DFT results

* CrPb2O5 [C2/m], +1.6% uniaxial strain along [100]: DFT (PBEsol) computed E$_{g}$ 1.69 eV [experimental value: CrPb2O5 (C2/m): band gap 2.2 eV (film, spectral photoconductivity)]
* cubic perovskite SnPbO$_{3}$: GW (G0W0@PBE) computed E$_{g}$ 2.64 eV [experimental value: SnPbO3 (Fd-3m): band gap 2.8 eV (powder, UV-vis diffuse reflectance)]
* zircon-type VLuO$_{4}$ [No. 141]: r2SCAN+rVV10 computed E$_{g}$ 3.27 eV [experimental value: band gap 3.79 eV (normal-incidence reflectance maximum)]
* GeBiSbTe4 [No. 160], (0001)-plane biaxial strain: -0.8%: rev-vdW-DF2 (remark: doubtful: the gap is so narrow that the bands may be crossed or inverted) computed E$_{g}$ 0.08 eV [experimental value: unstrained GeBiSbTe4 (trigonal, R-3m): band gap 0.2 eV]